Simulation summary

## CoNi2Ag3 (Cm), on the lattice of CoNi2Cu3
vdW-DF-C09 results
net magnetic moment μ: 0.32 Bohr magnetons per atom

## BaSrSnTiO6 (Pmm2)
PBEsol results
formation energy from the elements: -2.77 eV/atom

## Cl4MgZn, two-dimensional (2D) nanosheet
r²SCAN results
VBM depth below vacuum: 8.34 eV

## cubic BSc3Sn (Pm-3m, #221), under 6 GPa
PBEsol results
average volume per atom: 18.4 Å³/atom
experiment: BSc3Sn (Pm-3m) at ambient pressure: volume = 19.10 Å³/atom (diffraction)

## NaCa2V3O10 (P4/mmm)
MACE-MPA-0 (machine-learned potential) results
average volume per atom: 12.6 Å³/atom

## trigonal O8Te2Zr (P-3m1, #164)
r²SCAN results
remark: doubtful
orientationally averaged effective hole mass (harmonic average): 2.696 m₀

## orthorhombic GeSi5 (Imm2, #44), under 6 GPa
LDA results
average volume per atom: 18.8 Å³/atom

## rhombohedral Ga4InN5 (R-3m, #166), -1% biaxial strain parallel to (0001)
PBEsol results
cell parameter a: 3.014 angstrom
unit-cell parameter c: 37.58 angstrom
crystal density: 7.813 g/cm³
nearest-neighbor distance averaged over all atoms: 2.127 angstrom
minimum distance from N to its nearest neighbors: 2.101 angstrom
maximum distance from N to its first-shell neighbors: 2.261 angstrom